First-principles data

[PBEsol] Na2ZrTeO6 [R-3]: a-axis length = 5.535 Å, c lattice constant = 13.66 Å, ρ = 4.961 g/cm3, mean NN distance = 2.032 Å
[HSE06+D3] C18H10Cl2O2S2 [P-1], at 2 GPa: a-axis length = 3.698 Å, lattice parameter b = 8.549 Å, c lattice constant = 11.01 Å, ρ = 1.887 g/cm3, mean NN distance = 1.262 Å, shortest center-to-vertex distance in the O coordination polyhedron = 1.224 Å; vs experiment: C18H10Cl2O2S2 (P-1): a = 3.861, b = 8.825, c = 11.232 Å (single crystal, 130 K, single-crystal X-ray diffraction, on the paper's own axes)
[HSE06] ordered Mg0.5Cd0.5S0.5Se0.5 [R3m]: a-axis length = 4.181 Å, c lattice constant = 40.94 Å, ρ = 3.983 g/cm3, mean NN distance = 2.529 Å, shortest center-to-vertex distance in the Mg coordination polyhedron = 2.448 Å, maximum first-shell bond length around magnesium = 2.575 Å
[HSE06] ordered GaSi0.5Ge0.5O3 [P31m], pressure: 6 GPa: a-axis length = 4.858 Å, c lattice constant = 5.652 Å, ρ = 4.832 g/cm3, mean NN distance = 1.753 Å, shortest center-to-vertex distance in the O coordination polyhedron = 1.635 Å, maximum first-shell bond length around oxygen = 1.927 Å
[r2SCAN] CsCl-type TiPd, pressure: 7.5 GPa: a-axis length = 3.115 Å, ρ = 8.478 g/cm3, mean NN distance = 2.698 Å, shortest center-to-vertex distance in the Ti coordination polyhedron = 2.698 Å, maximum first-shell bond length around titanium = 2.698 Å, dilatation ΔV/V = -3.991 %; vs experiment: TiPd (Pm-3m) at ambient pressure: a = 3.18 Å (diffraction)
[r2SCAN] TiNb3Ga4 [Pmm2]: a-axis length = 3.528 Å, lattice parameter b = 3.746 Å, c lattice constant = 9.917 Å, ρ = 7.669 g/cm3, mean NN distance = 2.542 Å, shortest center-to-vertex distance in the Nb coordination polyhedron = 2.628 Å
[r2SCAN] Ca2V2Ni11Pd [I4/mmm], pressure: 4 GPa: a-axis length = 5.206 Å, c lattice constant = 14.49 Å, ρ = 7.898 g/cm3, mean NN distance = 2.484 Å, shortest center-to-vertex distance in the V coordination polyhedron = 2.468 Å, maximum first-shell bond length around vanadium = 2.603 Å
[HSE06] CsKNa2Mg4Bi4 [I4mm]: a-axis length = 6.783 Å, c lattice constant = 17.99 Å, ρ = 4.618 g/cm3, mean NN distance = 3.176 Å
[PBEsol] Tl2LiMnH6 [P-3m1], at 2 GPa (remark: doubtful): a-axis length = 4.998 Å, c lattice constant = 4.941 Å
[PBEsol] TaAu3 [Pmmn]: a-axis length = 4.686 Å, lattice parameter b = 6.030 Å, c lattice constant = 4.783 Å, ρ = 18.96 g/cm3, mean NN distance = 2.778 Å
[r2SCAN] In4Al2NAs5 [P3m1], pressure: 3 GPa: a-axis length = 4.028 Å, c lattice constant = 19.87 Å, ρ = 5.365 g/cm3, mean NN distance = 2.381 Å, shortest center-to-vertex distance in the Al coordination polyhedron = 1.851 Å, maximum first-shell bond length around aluminum = 2.448 Å
[r2SCAN] Pt2Ni3B2 [C2/m], at 3 GPa: a-axis length = 7.993 Å, lattice parameter b = 3.016 Å, c lattice constant = 6.513 Å, ρ = 13.46 g/cm3, mean NN distance = 2.091 Å, shortest center-to-vertex distance in the Pt coordination polyhedron = 2.216 Å
[HSE06] NaLaIn2I6 [R3]: a-axis length = 8.551 Å, c lattice constant = 21.99 Å, ρ = 4.125 g/cm3, mean NN distance = 3.236 Å, shortest center-to-vertex distance in the Na coordination polyhedron = 3.227 Å, maximum first-shell bond length around sodium = 3.326 Å
[r²SCAN+D3(BJ)] C6N6O3 [P21/c], pressure: 2 GPa: a-axis length = 13.05 Å, lattice parameter b = 8.495 Å, c lattice constant = 6.248 Å, ρ = 1.964 g/cm3, mean NN distance = 1.271 Å, shortest center-to-vertex distance in the N coordination polyhedron = 1.152 Å; vs experiment: C6N6O3 (P21/c): a = 13.639, b = 8.899, c = 6.925 Å (single crystal, 293 K, single-crystal diffraction, on the paper's own axes)
[r2SCAN] Cu6SnO8 [Fm-3m], pressure: 6 GPa: a-axis length = 9.041 Å, ρ = 5.645 g/cm3, mean NN distance = 1.912 Å, shortest center-to-vertex distance in the Sn coordination polyhedron = 2.196 Å, maximum first-shell bond length around tin = 2.196 Å, dilatation ΔV/V = -3.555 %
[r2SCAN] Hf3Nb4N7 [C2/m]: a-axis length = 10.36 Å, lattice parameter b = 3.140 Å, c lattice constant = 9.697 Å, ρ = 10.60 g/cm3, mean NN distance = 2.196 Å, conventional-cell β = 93.59 °